Calculated properties

As measured, WB2 (P63/mmc) has a resistivity of 23.49 μΩ cm (polycrystal, 295 K, four-point probe). We ran PBEsol on WB2 (space group Pmmn) and found that its electron-phonon resistivity at 300 K is 9.3 μΩ-cm. We ran PBEsol on GaPd<sub>3</sub>Ca<sub>2</sub> (space group R-3m, #166) and found that its electron-phonon resistivity at 300 K is 14.0 μΩ-cm. We ran PBEsol on TaTiB<sub>4</sub> (space group P6/mmm, #191) and found that its electron-phonon resistivity at 300 K is 5.1 μΩ-cm. We ran PBEsol on cubic Laves phase Pt<sub>2</sub>Na and found that its electron-phonon resistivity at 300 K is 11.6 μΩ-cm. We ran PBEsol on NbSiSb (space group P4/nmm) and found that its electron-phonon resistivity at 300 K is 18.1 μΩ-cm. When RhCePN (space group P4/nmm, #129) is calculated with r²SCAN, the electron-phonon resistivity at 300 K is 46.6 μΩ-cm. We ran r²SCAN on ZnPt<sub>2</sub>Li (space group Fm-3m, #225) and found that its electron-phonon resistivity at 300 K is 4.2 μΩ-cm. We ran r²SCAN on La2H5 (space group P4/mmm) and found that its electron-phonon resistivity at 300 K is 68.2 μΩ-cm. When AlNi (Pm-3m) is measured, the resistivity is 9.8 μΩ cm (CsCl structure, 298 K). When B2 AlNi is calculated with PBEsol, the electron-phonon resistivity at 300 K is 5.5 μΩ-cm. When Y2AlSi2 (space group Immm) is calculated with r²SCAN, the electron-phonon resistivity at 300 K is 25.7 μΩ-cm. When MgLa<sub>3</sub>N (space group Pm-3m, #221) is calculated with r²SCAN, the electron-phonon resistivity at 300 K is 43.8 μΩ-cm. When LiNi2P2 (space group I4/mmm) is calculated with PBEsol, the electron-phonon resistivity at 300 K is 19.2 μΩ-cm.